GaAl5PAs2Sb3 in Cm by SevenNet-0 (machine-learned potential) -> volume per atom 26.0 Å^3/atom
Tb3Ga5O12 in Ia-3d by r²SCANh -> volume per atom 11.7 Å^3/atom
In2Mg2O5 in P63/mmc by MACE-MPA-0 (machine-learned potential) -> volume per atom 13.4 Å^3/atom
AgTa in P4/nmm by BLYP -> volume per atom 19.1 Å^3/atom
Sn4Ge4SeSTe6 in Pm, -2% biaxial strain in the (001) plane by HSE -> volume per atom 28.2 Å^3/atom
ScYCs2Se4 in P-3m1 by HSE -> volume per atom 30.8 Å^3/atom
Pd3ScMg2 in P4/mmm by vdW-DF-C09 -> volume per atom 16.3 Å^3/atom
TiNi5Co in I4mm by GGA-PBEsol -> volume per atom 11.0 Å^3/atom
TiZr2C2 in Immm, +3% biaxial strain in the (001) plane by GGA-PBEsol -> volume per atom 14.7 Å^3/atom
C12H12Br2Cl2CuN2 in P-1, -1.5% biaxial strain in the (001) plane by r²SCAN+D3(BJ) -> volume per atom 11.7 Å^3/atom [measured: unstrained C12H12Br2Cl2CuN2 (P-1): volume 12.40 Å³/atom (111 K, diffraction)]
Cd2SeTe in Pmn21 by GGA-PBEsol -> volume per atom 31.1 Å^3/atom
Al2Cs2Se3S in Pm by r²SCAN -> volume per atom 37.6 Å^3/atom
In3Ir4Fe in P4/mmm, -1.2% biaxial strain in the (001) plane by MACE-MPA-0 (machine-learned potential) -> volume per atom 16.3 Å^3/atom
ZrTaSi in P-62m by GGA-PBEsol -> volume per atom 17.5 Å^3/atom
HfSn2GeO6 in R3 by r²SCAN+rVV10 -> volume per atom 15.7 Å^3/atom
Mn2Ag2NiO6 in R3 by SevenNet-0 (machine-learned potential) -> volume per atom 12.0 Å^3/atom
TiSrH4 in R-3m, at 4 GPa by WC -> volume per atom 9.9 Å^3/atom
W2Mo2CrN5 in P3m1 by GGA-PBEsol -> volume per atom 9.6 Å^3/atom
SnSi6C3Ge4 in Cm, +1.5% uniaxial strain along [100] by DFT-LDA -> volume per atom 15.9 Å^3/atom
Sr2S3 in P-1 by PET-MAD-S 1.6 (machine-learned potential) -> volume per atom 26.3 Å^3/atom
AlGa3Pt4Sr2 in P-4m2, +1% uniaxial strain along [001] by r²SCAN -> volume per atom 19.6 Å^3/atom
TaCo2Al in Fm-3m by DFT-LDA -> volume per atom 12.4 Å^3/atom
C8H6Se2 in P21/c by r²SCAN+D3(BJ)-ATM -> volume per atom 12.2 Å^3/atom
Rh in Fm-3m, +2% biaxial strain in the (110) plane by OFR2 -> volume per atom 13.9 Å^3/atom [measured: unstrained Rh (Fm-3m): volume 13.75 Å³/atom (diffraction)]
GaAlAu2Ti2 in P-4m2 by HSEsol+SOC -> volume per atom 17.9 Å^3/atom
NbTaGa2O8 in Cmmm, at 6 GPa by r²SCAN -> volume per atom 10.6 Å^3/atom
RhLaCd2 in Cmcm, +3% uniaxial strain along [010] by PET-OMAD-S (machine-learned potential) (remark: doubtful: it relaxed to a cell whose proportions differ from the given one's by over 8%) -> volume per atom 22.0 Å^3/atom
Ru3Ge4 in C2/m by r²SCAN -> volume per atom 16.3 Å^3/atom
TaPb2LaO6 in I4/m by r²SCAN -> volume per atom 15.4 Å^3/atom
Ir6MoTa in P-6m2 by MACE-MPA-0 (machine-learned potential) -> volume per atom 14.8 Å^3/atom
N-Nb2O5 in C2/m, -1.5% biaxial strain in the (100) plane by r²SCAN+rVV10 -> volume per atom 13.8 Å^3/atom [measured: unstrained Nb2O5 (C2/c): volume 11.91 Å³/atom (diffraction)]
Bi6Sn3Te11Se in Cm by rev-vdW-DF2 -> volume per atom 33.6 Å^3/atom